DFT results

FeSi-type cobalt monosilicide; vdW-DF3-opt2; isotropic shear modulus 118 GPa; polycrystalline Young's modulus E 300 GPa; Poisson's ratio of a randomly oriented polycrystal 0.277; C11 374 GPa; C12 150 GPa; C13 150 GPa [expt.: C11 345.3 GPa (single crystal, 300 K), C12 131.3 GPa (single crystal, 300 K)]
CrC6O6 (space group Pnma); PBE0; mean atomic volume 19.1 Å^3/atom [expt.: volume 15.90 Å³/atom (diffraction)]
Zn4Si2O7(OH)2·H2O (space group Imm2); PBE+D3; length of lattice vector a 8.458 Å; unit cell dimension b 10.800 Å; unit cell dimension c 5.112 Å [expt.: a = 8.388, b = 10.718, c = 5.131 Å (diffraction, on the paper's own axes)]
NdScO3 (space group Pnma); DFT (PBE); mean atomic volume 13.2 Å^3/atom [expt.: volume 12.91 Å³/atom (diffraction)]
inverse spinel cobalt gallate (space group Imma); DFT (PBEsol); μ_spin(Co) 2.42 μB
tetragonal sodium thioantimonate; DFT (PBE); ΔH_f -0.77 eV atom⁻¹
perovskite potassium nickel trifluoride; optB86b-vdW; length of lattice vector a 4.006 Å [expt.: a = 4.01 Å (perovskite)]
hexagonal Zr₅Ge₃ (space group P6₃/mcm); HSEsol; mean atomic volume 19.2 Å^3/atom
rock-salt CrN (space group Fm-3m); OFR2 (remark: the same as without the splitting, since it is a metal in OFR2); maximum phonon frequency at Γ with the non-analytical term correction 551 cm^-1
cubic Cs₂KMnF₆ (space group Fm3̄m); AM05; mean atomic volume 18.9 Å^3/atom
orthorhombic Cr₃B₄ (space group Immm); PBE+D3; ΔH_f -0.51 eV atom⁻¹ [expt.: formation enthalpy -281.2 kJ/mol (orthorhombic, 298 K)]
rutile NiF2 (space group P42/mnm); PBE+D3 (remark: D3 may have made this false); C33 202 GPa; C44 39.9 GPa; C66 91.9 GPa [expt.: C33 220.8 GPa (300 K, ultrasonic pulse superposition), C44 46.5 GPa (300 K, ultrasonic pulse superposition), C66 99.4 GPa (300 K, ultrasonic pulse superposition)]
L10 PtHg; HSE06+D3; ΔH_f -0.18 eV atom⁻¹
tetragonal europium vanadate (space group I4₁/amd); rVV10; ΔH_f -2.95 eV atom⁻¹
monoclinic chlorate of potash; DFT (PBEsol); mean atomic volume 17.4 Å^3/atom [expt.: volume 17.05 Å³/atom (diffraction)]
orthorhombic Sr₂(VO)₃(SeO₃)₅ (space group Pnma); PBE+U; μ_spin(V) 0.71 μB
cubic MnPd (space group Pm3̄m); RPBE; μ_spin(Mn) 3.91 μB [expt.: MnPd (CuAuI type, P4/mmm): ordered moment 4.4 μB (for Mn, 298 K, neutron diffraction)]
monoclinic K₂AgIn₃Se₆ (space group C2/c), on the r2SCAN+rVV10 structure; mBJ; theoretical min. direct gap 2.12 eV
orthorhombic PbFeO(BO₃) (space group Pnma); rev-vdW-DF2 (remark: in its own antiferromagnetic order); magnetic moment 0.00 μB/atom
HoCoO3 (space group Pnma); r2SCAN meta-GGA; length of lattice vector a 5.413 Å; unit cell dimension b 7.320 Å; unit cell dimension c 5.090 Å [expt.: a = 5.416, b = 7.375, c = 5.144 Å (diffraction, on the paper's own axes)]
rock-salt tantalum monocarbide (space group Fm3̄m); vdW-DF-cx; bulk modulus B_0 342 GPa [expt.: bulk modulus 330 GPa]
triclinic copper(II) tungstate (space group P1̄); r2SCAN+rVV10; cohesive energy E_coh 5.82 eV atom⁻¹
thiospinel iron chromium sulfide; r2SCANh; mean atomic volume 17.9 Å^3/atom [expt.: volume 17.85 Å³/atom (diffraction)]
orthorhombic Co₂SiO₄ (cobalt(II) orthosilicate) (space group Pnma); r2SCAN+rVV10; cohesive energy E_coh 5.70 eV atom⁻¹